{"compound": "PbBiO2Cl", "space_group": "Cmcm, orthorhombic", "system": "-3% biaxial strain in the (100) plane", "method": "PBE", "volume [Å³/atom]": 20.0, "experiment": "unstrained PbBiO2Cl (Cmcm): volume = 19.49 Å³/atom (diffraction)"}
{"compound": "rock-salt CrN", "space_group": "Fm-3m", "method": "PBEsol", "remark": "not the ground state", "bulk modulus [GPa]": 209, "experiment": "bulk modulus = 257 GPa (powder, 300 K, synchrotron X-ray diffraction in a large-volume press)"}
{"compound": "2H-tantalum disulphide", "method": "PBE+D3(BJ)", "resistivity times mean free path, ρλ (along c) [10⁻¹⁶ Ω m²]": 74.86}
{"compound": "InGa5N6", "space_group": "Cm, monoclinic", "method": "r²SCAN", "remark": "doubtful: it includes the strain energy of another functional's geometry", "formation energy [eV/atom]": -0.49}
{"compound": "GaB3N2As2", "space_group": "Pmm2, orthorhombic", "system": "at 8 GPa", "method": "GFN1-xTB (tight binding)", "remark": "doubtful: it relaxed to a cell whose proportions differ from the given one's by over 8%", "volume [Å³/atom]": 11.3}
{"compound": "CaTi4S8", "space_group": "R-3m, rhombohedral", "system": "+1% uniaxial strain along [11-20]", "method": "PBE", "density of states within about 0.4 eV of the Fermi level [states/eV per atom]": 0.472, "energy relative to the unstrained cell [meV/atom]": 0.686, "uniaxial stress, positive in tension [GPa]": 1.119}
{"compound": "wurtzite aluminium antimonide", "space_group": "P63mc, hexagonal", "system": "+2.4% biaxial strain in the (0001) plane", "method": "PBE", "volume [Å³/atom]": 31.2, "experiment": "unstrained AlSb (F-43m): volume = 28.86 Å³/atom (diffraction)"}
{"compound": "27R-SiC", "space_group": "R3m", "method": "r²SCAN", "lattice constant a [Å]": 3.077, "lattice constant c [Å]": 67.98, "density [g/cm³]": 3.225, "mean distance to the nearest neighbour [Å]": 1.884, "shortest distance from Si to another atom [Å]": 1.883, "experiment": "a = 3.073, c = 67.86 Å (27R), density = 3.21 g/cm³ (27R)"}
{"compound": "MnFePtNi", "space_group": "Pmmm, orthorhombic", "system": "+2.4% biaxial strain in the (010) plane", "method": "PBE", "density of states within about 0.2 eV of the Fermi level [states/eV per atom]": 1.056, "mean Fermi velocity [10⁵ m/s]": 2.978, "spin polarisation near the Fermi level [%]": -41.70, "largest spin moment on one atom [μB]": 3.226, "energy relative to the unstrained cell [meV/atom]": 7.521, "mean in-plane stress, positive in tension [GPa]": 3.768}
{"compound": "SrBa2F6", "space_group": "P-3m1, trigonal", "method": "HSE06@PBE", "calculated smallest direct gap [eV]": 8.947}
{"compound": "SnWO5", "space_group": "Cc, monoclinic", "system": "-1% uniaxial strain along [010]", "method": "r²SCAN", "remark": "doubtful", "mean electron effective mass [m_e]": 1.39}
{"compound": "WMo2ReS8", "space_group": "Pmm2, orthorhombic", "system": "+1.5% uniaxial strain along [001], other dimensions held", "method": "optB88-vdW", "remark": "doubtful: the average over energy may be far from the value at the Fermi level itself, and can even change the other way", "density of states within about 0.4 eV of the Fermi level [states/eV per atom]": 0.236}